Computed values

Q: What does GW (G0W0@PBE) give for 3R-MoSe2 [R3m] (-1% biaxial strain in the (0001) plane)?
A: The calculated minimum direct band gap is 2.041 eV.
When unstrained MoSe2 (P63/mmc) is measured, the smallest direct gap is 1.54 eV (spectroscopic ellipsometry).

Q: What does SevenNet-l3i5 (machine-learned potential) give for HfPtNi2Si4 [Pm] (remark: doubtful: it relaxed to a cell whose proportions differ from the given one's by over 8%)?
A: The lowest optical phonon frequency at Γ (imaginary shown as negative) is 48.77 cm⁻¹.

Task: estimate the GGA-PBEsol result for CaCeRu$_2$O$_6$ [R32] (under 2 GPa).
Answer: calculated VBM–CBM gap 0.00 eV

Q: What does GGA-PBE give for cubic KTaO$_3$ (+1.6% (111) biaxial strain)?
A: The V/N is 13.1 Å³ per atom.
In the lab, unstrained KTaO3 (Pm-3m) shows a volume of 12.69 Å³/atom (298 K, diffraction).